Lattice constant c: calculated and measured

LaGa2Al2 (I4/mmm)
- calculated, DFT-r2SCAN: 11.14 Å
- calculated, DFT-PBE: 11.32 Å
- measured: 11.16 Å (BaAl4 type, approximate composition, end of homogeneity range)

BiGaTeO6 (P312)
- calculated, DFT-r2SCAN: 5.009 Å
- calculated, DFT-HSE06: 5.015 Å
- measured: 4.932 Å (single crystal)

delafossite YbAgO2
- calculated, DFT-r2SCAN: 18.58 Å
- measured: 18.587 Å (powder XRD)
- measured: 18.214 Å (diffraction)

Zr6NiBi2 (P-62m)
- calculated, DFT-r2SCAN: 3.716 Å
- measured: 3.721 Å (polycrystal, powder XRD)